Compound	Space group	Case	Theory	Result	experimental value
CrV2SbO8	C2/m, monoclinic	element: V	PBEsol+U+V	mean U_LR 6.88 eV; linear-response inter-site V averaged over the ligands 1.36 eV; d-projected weight at the valence-band maximum (VBM) within PBEsol+U+V 12 %	-
NaNO2	Imm2	-	HSE06	heat of formation -0.85 eV/atom	formation enthalpy -85.9 kcal/mol (298 K)
KBiF6	P42/mcm, tetragonal	-	r2SCAN	volumetric mass density 4.28 g cm⁻³; energy relative to competing phases 5 meV per atom; crystal binding energy relative to isolated atoms 3.43 eV/atom	-
ScPd2CuAu6	Cmmm, orthorhombic	-	r2SCAN	shear modulus G 34 GPa; Young's modulus (Y) 94 GPa	-
CoS2O7	C2, monoclinic	-	r²SCAN+U	magnetic moment per atom 0.00 μ_B/atom	-
Ca2Mn3O8	C2/m, monoclinic	-	r²SCAN+U+rVV10	volumetric mass density 4.17 g cm⁻³; energy relative to competing phases -34 meV per atom	-
Bi2FeCrO6	Pc, monoclinic	-	r²SCAN+U	largest site-resolved magnetic moment 3.90 μ_B; spontaneous magnetization 0.00 T; ferromagnetic stabilization energy relative to the lowest competing magnetic order -87 meV per magnetic atom	-
BaCo2(PO4)2	P-3, trigonal	-	r²SCAN+U	atomic volume 15.4 Å3/atom	volume 15.01 Å³/atom (diffraction)
GdRhPdSn	F-43m	-	PBE	atomic volume 19.4 Å3/atom	-
D022 TaGa3	-	-	PBE	shear modulus G 78 GPa; Young's modulus (Y) 195 GPa	-
Rb2CoPdF6	P4/mmm, tetragonal	-	r²SCAN linear response, mean field	Néel temperature in the mean-field approximation (linear response) 834 K	-
MgCrSb	P4/nmm, tetragonal	-	r²SCAN+rVV10	atomic volume 20.9 Å3/atom	-
ZrBr2	R3m	-	derived from diffusion Monte Carlo on cohesion (with LDA's fixed nodes, against r²SCAN+rVV10)	downward DMC correction to the cohesive energy 0.05 eV/atom	-
KFeO2	P6322, hexagonal	-	r²SCAN+U	largest site-resolved magnetic moment 3.63 μ_B; spontaneous magnetization 0.00 T; ferromagnetic stabilization energy relative to the lowest competing magnetic order -388.4 meV per magnetic atom	KFeO2 (Pbca): ordered moment 3.91 μB (for Fe, neutron powder diffraction)
KNiPS4	I4/mcm, tetragonal	-	r2SCAN	calculated energy band gap 1.15 eV	-
Rb3P7	R3c	-	HSE06	calculated energy band gap 3.02 eV	-